We ran DFT-r2SCAN on C15 ZrZn2 (#227) and found that its rigidity modulus is 73 GPa and its E-modulus is 180 GPa.
In the lab, Sb2Se2S (alloy, Pnma) shows a band gap of 1.25 eV (nanostructure, optical absorption). We ran DFT-HSE06 on Sb2Se2S (R-3m) and found that its calculated E_g is 0.31 eV.
We ran G₀W₀@r2SCAN (with r2SCAN's spin-orbit coupling added) on MgGa3As3Te (R3m) and found that its calculated lowest direct energy gap at the G0W0 level including spin–orbit interaction is 1.18 eV and its calculated G0W0+SOC direct–fundamental gap difference is 0.03 eV.
We ran r2SCAN+rVV10 on the (001) facet of Ti2AlSi3 (#38) and found that its surface energy γ is 1.86 J m-2.
We ran DFT-r2SCAN on Co14Al (#136) and found that its lowest antisite pair formation energy is -0.31 eV.
When TiW2Re (#71) is calculated with DFT-r2SCAN, the mean atomic volume is 15.5 Å^3/atom.
When La3O3(PO4) (#12) is calculated with DFT-r2SCAN, the bulk elastic modulus is 77 GPa.
When Na2Pt3In (#166) is calculated with DFT-r2SCAN, the mean atomic volume is 18.9 Å^3/atom.
We ran r2SCAN+rVV10 on Ca2Au3Pb2 (R-3m) and found that its mean atomic volume is 23.6 Å^3/atom.
When the (310) facet of NaHf4N5 (#87) is calculated with DFT-r2SCAN, the work function φ is 1.89 eV.
We ran r2SCAN, from the Fermi surface on Fe4Al3 (#1) and found that its direction-averaged plasma frequency is 1.45 eV.
When Th2MgGa2 (#127) is calculated with DFT-r2SCAN, the rigidity modulus is 45 GPa and the E-modulus is 113 GPa.
When Ga2SeS (P-3m1) is calculated with r2SCAN+D4, the bulk elastic modulus is 33 GPa.
When Ga in dilute solid solution in dimolybdenum carbide (#162) is calculated with DFT-r2SCAN, the ΔH_sol(Ga) is 1.47 eV, the Ga dissolution enthalpy under solute-saturated conditions is 2.15 eV and the ΔV per Ga atom is -0.1 Å3.
When ScMgAu2Si2 (#187) is calculated with DFT-r2SCAN, the mass per unit volume is 8.22 g/cm^3, the E_hull (compound itself excluded from the hull) is -7 meV atom⁻¹, the cohesive energy per atom is 4.27 eV per atom and the electronic DOS g(E_F) is 0.30 per eV per atom.
We ran DFT-r2SCAN on delafossite SmCuO2 (remark: 4f moments left out) and found that its net magnetic moment μ is 0.00 Bohr magnetons per atom.